DFT results

| Formula | Space group | System | experiment | Method | Remark | Result |
|---|---|---|---|---|---|---|
| Al₂InGaSe₆ | R3 | at 6 GPa | - | PET-OMAD-S (machine-learned potential) | - | volume 20.3 Å³/atom |
| Mn2PbSn2O8 | C2 | - | - | PBE+U | - | total magnetic moment per atom 0.31 Bohr magnetons per atom |
| Ag3Cu3Al2 | Pm | on the lattice of Ag3Cu3Sn2 | - | GGA-PBEsol | - | theoretical bandgap 0.00 eV |
| Sr₅Ag₄Al | P4/mmm | - | - | GGA-PBE | - | theoretical bandgap 0.00 eV |
| Ag2SnMn3O8 | Cmc21 | - | - | r2SCAN meta-GGA | - | total magnetic moment per atom 0.79 Bohr magnetons per atom |
| rutile HfO₂ | - | +3.6% uniaxial strain along [100] | unstrained HfO2 (phase not stated): density 10.2 g/cm³ | GGA-PBEsol | - | c-axis lattice parameter 3.185 Å; ρ 9.374 g/cc; mean NN distance 2.079 Å; minimum first-shell coordination distance d_min of Hf 2.079 Å; longest center-to-vertex distance in the Hf coordination polyhedron 2.090 Å; average transverse strain -1.378 % |
| Al₄P₃As | Amm2 | - | - | PBE+D3(BJ) | - | volume 20.9 Å³/atom |
| InB₂P₃ | P3m1 | - | - | PET-MAD-S 1.6 (machine-learned potential) | - | formation energy from the elements -0.09 eV/atom |
| Sn₂PbSi₅ | Cmm2 | +1% biaxial strain in the (001) plane | - | DFT-LDA | - | DOS within ~0.2 eV of EF 0.058 states/eV per atom |
| MgCd₂CuO₄ | P3m1 | - | - | MACE-MPA-0 (machine-learned potential) | - | VRH shear modulus G 20.89 GPa; Hill Young's modulus EH 58.34 GPa; C11 124.8 GPa; C12 78.60 GPa; C13 70.36 GPa; C33 160.5 GPa |
| NaYAsBr | R3m | +2% biaxial strain in the (0001) plane, other dimensions held | - | GW (G0W0 from PBEsol) | - | theoretical bandgap 3.03 eV |
| MgCdZnO3 | P3m1 | -2% biaxial strain in the (11-20) plane | - | DFT-LDA | - | theoretical minimum direct band gap 1.085 eV |
| Sc₂AgTiN₄ | P6̄m2 | -0.5% biaxial strain in the (0001) plane | - | GGA-PBEsol | - | unit-cell edge length a 3.559 Å; c-axis lattice parameter 9.225 Å; ρ 4.949 g/cc; mean NN distance 2.039 Å; minimum first-shell coordination distance d_min of Ag 2.055 Å; longest center-to-vertex distance in the Ag coordination polyhedron 2.055 Å |
| Ga5AlP5As | Cm | at 1 GPa | - | GFN1-xTB (tight binding) | - | volume 23.2 Å³/atom |
| AlF₃ | Pm3̄m | - | - | vdW-DF-cx | doubtful | hole conductivity effective mass (directional harmonic mean) 2.734 m₀ |
| NaH | Fm-3m | - | - | GGA-PBE | - | ⟨ε∞⟩ 3.131 |
| tetragonal LiInO₂ | - | - | a = 4.312, c = 9.342 Å (single crystal, diffraction) | GGA-PBEsol | - | unit-cell edge length a 4.339 Å; c-axis lattice parameter 9.269 Å; ρ 5.852 g/cc; mean NN distance 2.174 Å; minimum first-shell coordination distance d_min of Li 2.174 Å; longest center-to-vertex distance in the Li coordination polyhedron 2.456 Å |
| orthorhombic tridymite (SiO₂) | C222₁ | -1% uniaxial strain along [001] | unstrained SiO2 (P42/mnm): optical gap 8.75 eV (single crystal, 290 K, optical absorption threshold) | GGA-PBEsol | - | theoretical minimum direct band gap 5.590 eV |
| TiVGeSi₃ | C2 | -2.4% uniaxial strain along [100] | - | GGA-PBE | - | theoretical bandgap 0.00 eV |
| Rb₄PtPd | R3̄m | - | - | PET-OMat-S (machine-learned potential) | - | C44 5.73 GPa; Poisson's ratio (Hill) 0.337; longitudinal sound velocity vl (polycrystalline) 2.072 km s⁻¹; polycrystalline shear wave velocity 1.027 km s⁻¹; Debye temperature derived from elastic moduli 97.16 K |
| TiGeO₄ | Cmmm | - | - | GGA-PBE | doubtful | ⟨ε∞⟩ 6.032; orientationally averaged refractive index in the long-wavelength limit 2.456 |
| open-framework Si (Si24) | - | - | Si (Fd-3m): volume 20.02 Å³/atom (300 K, diffraction) | SCC-DFTB (tight binding) | - | volume 22.0 Å³/atom |
| HfZrGe₂O₈ | Pmm2 | - | - | GGA-PBEsol | - | volume 10.0 Å³/atom |
| ZrSnSe₄ | - | sheet, -1% biaxial strain in its plane | - | GGA-PBEsol | - | DOS within ~0.2 eV of EF 0.195 states/eV per atom; strain energy 2.145 meV per atom; average in-plane stress (tensile positive) -0.760 N/m |